Computed values

Crystal, Space group, Case, Functional, Remark, Result, measured
rock-salt BaO, Fm-3m, "(110) surface, 11.9 Å film", DFT-PBE, -, average nearest-neighbour interatomic distance 2.568 angstrom; slab thickness d between the centres of the outermost atoms 9.912 angstrom; shortest interatomic contact 2.532 angstrom, -
In3GaAs2Sb2, "Cm, #8", "(010) surface plane, 8.8-Å-thick slab", DFT-PBEsol, -, electron affinity (EA) 3.95 eV, -
InW3, "Fm-3m, #225", -, DFT-PBE, -, N(E) within ~0.4 eV of E_F 0.822 states/eV per atom; G_H 50.55 GPa; VRH Young's modulus 141.4 GPa; highest phonon frequency at q = 0 for the cell used in the calculation 196.9 cm^-1; orientationally averaged unscreened plasma frequency 4.551 eV; orientation-averaged ρλ product 10.71 10⁻¹⁶ Ω m², -
B3AlP2As2, "Cm, #8", "(010) surface plane, 5.1-Å-thick slab", DFT-PBEsol, -, electron work function 5.26 eV, -
NaBiTi2O6, "R3, #146", "Bi_Ti (q = 0) (6-fold site), 40-atom host supercell, chemical potentials taken from the elemental phases", MACE-MPA-0 (machine-learned potential), -, defect formation enthalpy ΔH_f 7.08 eV, -
ZrSnS2Se2, P2/m, "sheet, 1 layer", DFT (LDA), doubtful, N(E) within ~0.2 eV of E_F 0.171 states/eV per atom, -
3R-MoS2, R3m, -, PET-OMAD-S+D3(BJ) (machine-learned potential), -, volume 16.2 Å3/atom, volume 17.73 Å³/atom (diffraction)
low-temperature Mn4Al11, -, "Fe_Al (site 3 of 6), on 1 of 22 sublattice sites", RPBE, doubtful: it includes the strain energy of another functional's geometry, energy of substitution 0.59 eV, -
SiC, Pmma, "(100) surface, 9.0 Å film", MACE-MPA-0 (machine-learned potential), -, surface formation energy 1.53 J/m², SiC (phase not stated): mean surface energy 2.8 J/m² (ceramic)
Si5GeN8, Pm, "neutral Ge-on-Si antisite (site 2 of 5), 42-atom cell", PBE0@PBE, -, theoretical maximum bandgap in the neighbourhood of the Fermi energy 6.220 eV; theoretical energy separation between the highest filled and lowest empty states 6.220 eV, -
InGa3Al2P6, P-4m2, "neutral Al-on-P antisite (site 1 of 3), 24-atom cell", DFT-PBE, "doubtful: the moment doesn't fit the electron count, so bands are partly filled on this k-mesh", total spin magnetic moment of the cell 0.506 μB; largest local spin magnetic moment μ_spin 0.234 μB, -
WRuO4, "Cmmm, #65", -, DFT-PBEsol, -, lattice parameter along the a axis 6.767 angstrom; length of lattice vector b 6.843 angstrom; length of lattice vector c 2.784 angstrom; crystallographic density D_x 8.987 g/cc; average nearest-neighbour interatomic distance 1.959 angstrom; shortest interatomic contact 1.927 angstrom, -
GaAlS3, "R-3, #148", "Si_Ga, dopant: Si, 12.5%", hybrid DFT (HSE06), doubtful, total spin magnetic moment of the cell 1 μB, -
HfTiSi2, "Pmn2_1, #31", "(100) surface plane, 3.7-Å-thick slab", vdW-DF-cx, -, theoretical energy gap 0.00 eV, -
TaNbRu2, "P4/mmm, #123", -, rVV10, -, N(E) within ~0.2 eV of E_F 0.858 states/eV per atom; mean Fermi velocity ⟨v_F⟩ 4.049 10⁵ m/s, -
TaNb3N4, Imm2, -, PET-MAD-S 1.6 (machine-learned potential), -, frequency of the lowest Γ-point optical mode (negative values denote imaginary frequencies) 170.4 cm^-1, -
SnGe2SiO8, "P-1, #2", -, DFT-PBEsol, -, average distance d_avg from Sn to the 6 nearest atoms 2.032 angstrom, -
PdNiSi2, "P2_1/m, #11", "(001) surface plane, 17.8-Å-thick slab", DFT (r2SCAN), doubtful: it includes the strain energy of another functional's geometry, surface formation energy 1.78 J/m², -
MnBi2Te4, R-3m, "sheet, 1 layer", DFT (LDA), -, ionization potential 4.85 eV, -
In5P2As3, "Cm, #8", "Hg_In (next to 3 As and 1 P), on 1 of 15 sublattice sites", DFT-PBE, -, energy of substitution 1.22 eV, -
MgZn3O4, Amm2, "(010) surface, 7.8 Å film", rigid-ion Morse (force field), -, surface formation energy 2.92 J/m², -
Si2GeSn, "R3m, #160", "(11-20) surface plane, H-terminated 4.1 Å slab", revPBE, -, electron affinity (EA) 2.81 eV, -
Cd4S2TeSe, "Pm, #6", -, DFT (LDA), -, θ_D^el 196.1 K, -
Li2VAlO4, "Pmmn, #59", "neutral vanadium-on-Li antisite, periodic cell with 32 atoms", DFT-PBE, -, total spin magnetic moment of the cell 10 μB; largest local spin magnetic moment μ_spin 2.475 μB, -